Computed values

| Compound | Space group | Functional | Cell volume per atom [Å^3/atom] | experiment |
|---|---|---|---|---|
| C12H10Cl2HgN2O4 | P-1, No. 2 | r²SCAN+rVV10 | 10.9 | volume = 11.63 Å³/atom (298 K, diffraction) |
| Ge3 Pd1 V12 | Pmmm, No. 47 | r2SCAN | 13.4 | - |
| Ga3 Pt1 Y4 | Pmm2, No. 25 | r2SCAN | 23.4 | - |
| Cs2 Np2 O7 | C2/m, No. 12 | r2SCAN | 19.4 | - |
| Li3Mg5GeBi3 | R3m | r²SCAN+rVV10 | 24.5 | - |
| Ni1 O6 W1 Zn2 | P2_1/c, No. 14 | r²SCAN+U | 10.2 | - |
| Cu1 Ga1 Nb2 | P4/mmm, No. 123 | r2SCAN | 15.6 | - |
| C18H28CoN14O2S2 | P-1, No. 2 | r²SCAN+rVV10 | 9.6 | - |
| V2CoPt | P4/mmm | r2SCAN | 13.0 | - |
| Cr1 Nb2 Si2 | P4/mbm, No. 127 | r2SCAN | 15.1 | - |
| Cl6 K1 Li1 Np1 | P-31c, No. 163 | r²SCAN+rVV10 | 28.7 | - |
| Ba1 In3 Ru1 | Pm-3m, No. 221 | r2SCAN | 27.9 | - |
| Ag1 B1 Cl1 F4 | P4/nmm, No. 129 | r2SCAN | 16.1 | - |
| As2 Ba1 Ta2 | I4/mmm, No. 139 | r2SCAN | 23.4 | - |
| GdCI | C2/m | r²SCAN+rVV10 | 25.2 | - |
| Ga1 Ge1 Sc1 | Cmcm, No. 63 | r2SCAN | 18.2 | - |
| B2 Eu1 O6 Rb3 | Pnnm, No. 58 | r2SCAN | 16.2 | - |
| Li3PuCl7 | Cm | r²SCAN+U | 25.7 | - |
| V3O4F2 | P1 | r²SCAN+U | 10.6 | - |
| Co1 La2 Zn16 | R3m, No. 160 | r2SCAN | 16.1 | - |
| Ba1 Si1 | Pnma, No. 62 | r2SCAN | 31.3 | Ba1 Si1 (Cmcm): volume = 30.97 Å³/atom (diffraction) |
| Rh1 Te2 Ti6 | P-62m, No. 189 | r2SCAN | 17.8 | - |
| LiBaPu2N4 | Cmcm | r2SCAN | 14.9 | - |
| C10H10CdCl2N2S2 | C2/c | r²SCAN+rVV10 | 12.4 | - |
| TlTbIn2Cl6 | R3 | r²SCAN+rVV10 | 30.2 | - |
| Ca1 Ga1 P1 Rh2 | I4mm, No. 107 | r2SCAN | 16.9 | - |
| Co1 Cu2 Pd1 Sc4 | R-3m, No. 166 | r2SCAN | 16.9 | - |
| N3 O1 Sc4 | Pm-3m, No. 221 | r2SCAN | 11.2 | - |
| Te | Pm-3m, No. 221 | r²SCAN+rVV10 | 31.9 | Te (P3121): volume = 33.99 Å³/atom (diffraction) |
| In2 Pb1 S4 | Pnma, No. 62 | r2SCAN | 22.6 | volume = 22.13 Å³/atom (diffraction) |
| C3H10BF4N | P21/m | r²SCAN+rVV10 | 8.3 | volume = 8.81 Å³/atom (100 K, diffraction) |
| Ga2 Mg1 Rh2 | P4/mbm, No. 127 | r2SCAN | 15.0 | - |